With HSE06, we obtain for tetragonal ordered Mg₀.₅Cd₀.₅S [P4/mmm] a computed minimum direct energy gap of 2.484 eV.
With rigid-ion Morse (force field), we obtain for orthorhombic Ba4 Ca1 O15 Zr5 [Cmmm] (-1% [001] uniaxial strain) a strain energy of 1.712 meV/atom and a longitudinal stress in uniaxial tension (+) or compression (−) of -3.810 GPa.
With r²SCAN, we obtain for tetragonal Al2 Ga1 Sb4 Tl1 [P-4m2] a formation enthalpy of -0.15 eV/atom.
Calculations on an ultrathin sheet of Bi1 S6 Sb3 with MACE-MPA-0+D3(BJ) (machine-learned potential) yield a formation enthalpy of -0.33 eV/atom.
With GGA-PBE, we obtain for an ultrathin sheet of Ga1 In2 Sb3 Se6 Te3 (remark: doubtful) an IP of 4.52 eV.
Calculations on cubic barium zirconium oxide (P = 4.5 GPa) with HSE06 yield a computed bandgap of 4.74 eV. Experimentally, BaZrO3 (perovskite, Pm-3m) at ambient pressure has a band gap of 5.0 eV (powder, optical spectroscopy).
With LDA, we obtain for CeO2 [P42/mnm] an energy relative to the fluorite phase of 220.0 meV/atom.
Calculations on tetragonal S5 Sn1 W1 [I4mm] with PET-OMAD-S (machine-learned potential) (remark: without LO-TO splitting) yield a highest Γ-point phonon frequency of 524 cm-1.
Calculations on InAg7O4 [P2/m] with GGA-PBEsol yield a formation enthalpy of -0.12 eV/atom.
Calculations on CaWO4 [I41/a] with GGA-PBE yield a lowest optical phonon frequency at Γ (imaginary shown as negative) of 80.45 cm-1, a mean clamped-ion dielectric constant of 3.758, a long-wavelength index of refraction (isotropic average) of 1.939 and a n_e − n_o of 0.017. In experiments on it, the electronic permittivity is 3.65 (scheelite, in the basal plane), the refractive index is 1.94 (at 420 nm) and the size of the birefringence is 0.017 (scheelite, single crystal, natural gem mineral).
With PBE+SOC, we obtain for an ultrathin sheet of Mo3 S1 Se7 W1 a computed bandgap of 1.28 eV.
With GGA-PBEsol, we obtain for w-BN [P63mc] (+1.6% biaxial strain in the (11-20) plane, other dimensions held) an electron band mass of 0.42 m0.
With PBE+rVV10L, we obtain for hexagonal Ba1 Hg1 Pb1 Se3 [P-6] (P = 2 GPa) a computed bandgap of 0.00 eV.
With PET-OMAD-S+D3(BJ) (machine-learned potential), we obtain for 1T-hafnium(IV) selenide a compression modulus of 43 GPa.
Calculations on an ultrathin sheet of Se4 Sn1 V1 (uniaxial ε = +1% along the shortest lattice translation) with PET-OMat-S (machine-learned potential) yield a strain energy of 0.515 meV/atom and a uniaxial stress (tension positive) of 0.410 N/m.
Calculations on trigonal C2 Ge2 Nb1 Si3 [P3m1] (P = 4 GPa) with MACE-MPA-0 (machine-learned potential) yield a V/N of 14.1 Å³/atom.